C5H5AgClN3O3 (P21212): theory against experiment

Volume. Calculations give 11.38 Å³/atom with r2SCAN+rVV10. Experiment gives 12.00 Å³/atom (298 K, diffraction).